Computed values

compound  space group  system  experimental value  functional  remark  result
MgCu2SnTeSe3  Cm, no. 8  -  -  MACE-MPA-0 (machine-learned potential)  -  wavenumber of the lowest-lying optical phonon at the Brillouin zone centre (negative if imaginary) 51.44 cm-1
divanadium pentoxide  Pmmn, no. 59  fixed Ta2O5 cell  unstrained V2O5 (Pmmn): smallest direct gap 2.3 eV (powder, diffuse reflectance)  rev-vdW-DF2  -  theoretical smallest direct gap 1.036 eV
K2SnTeO6  R3  -  -  LDA  doubtful: it includes the strain energy of another functional's geometry  formation energy -1.88 eV per atom
ordered Sn0.5Ge0.5S2  Pc, no. 7  -  -  PBEsol  -  hole effective mass (harmonic mean over directions) 0.699 m_e; G_VRH 11.55 GPa; Hill-averaged Young's modulus 28.18 GPa; maximum phonon frequency at Γ (simulation cell) 402.0 cm-1; energy of mixing ΔE_mix (reference states: SnS2 and GeS2, both in space group Pna21) -5.051 meV atom⁻¹; ν_VRH 0.220
Mg2Cd2SeS3  Pmm2, no. 25  -  -  PET-OMat-S (machine-learned potential)  -  bulk modulus B_0 69 GPa
Na2CuNbS4  I-42m, no. 121  -  -  TASK  -  hole effective mass (harmonic mean over directions) 1.857 m_e
In2Al2PAs3  P-4m2, no. 115  -  -  rev-vdW-DF2  -  wavenumber of the lowest-lying optical phonon at the Brillouin zone centre (negative if imaginary) 57.89 cm-1
Ta2SiP3  P-4m2, no. 115  fixed Hf2SiP3 cell  -  PBEsol  -  phonon contribution to the basal-plane electrical resistivity at 300 K 38.31 μΩ-cm; phonon-limited resistivity along the c axis at 300 K 124.9 μΩ-cm; λ 0.515; mean free path of electrons at 300 K 4.840 nm
Cu3Si  P63/mmc  -  -  r2SCAN+rVV10  -  density of states N(E) averaged over approximately E_F ± 0.2 eV 0.248 states/eV per atom; ΔE relative to I4/mmm -11.86 meV atom⁻¹
CsCd2BO3BrCl  R3  -  -  MACE-MPA-0 (machine-learned potential)  -  formation energy -1.80 eV per atom
tungsten monohydride  P6_3/mmc, no. 194  under biaxial strain of -3% in the (0001) plane  -  r2SCAN  -  theoretical band gap 0.00 eV
AgIn2PS2  I-4m2, no. 119  -  -  LDA  -  C33 87.80 GPa; C44 25.51 GPa; ν_VRH 0.370; polycrystalline longitudinal elastic wave velocity v_l 4.430 km s⁻¹; shear sound speed (polycrystalline) 2.014 km s⁻¹; elastic Debye temperature θ_D 234.4 K